Computed values

* rhombohedral Sr4Mg2WTeO12 in R-3: a hybrid's calculation of manganese's light (HSE06 ΔSCF on r2SCAN+U's structure, scaled to measurement) (remark: relaxed in a mixed state, so perhaps too high) Mn²⁺ emission energy 1.56 eV
* monoclinic BaSr11Fe8O24 in C2/m: r2SCAN+U net magnetization 0.00 μB per atom
* hexagonal Ni2GeAs in P-6m2: r2SCAN meta-GGA net magnetization 0.00 μB per atom
* triclinic Bi4O7 in P-1: r2SCAN+D4 net magnetization 0.00 μB per atom
* Pt3Te2 in R32: r2SCAN meta-GGA formation energy from the elements -0.26 eV per atom
* orthorhombic ordered Mg0.5Zn0.5Se in Pmn21: HSE06 hybrid DFT computed VBM–CBM gap 2.98 eV
* (3 3 1) cubic Mn2Sc2O7 surface in Fd-3m: r2SCAN meta-GGA (remark: may be polar) surface energy 1.62 J/m²
* MnCdZn14Ge16As24P8 in P1: r2SCAN meta-GGA cell volume per atom 22.1 A^3/atom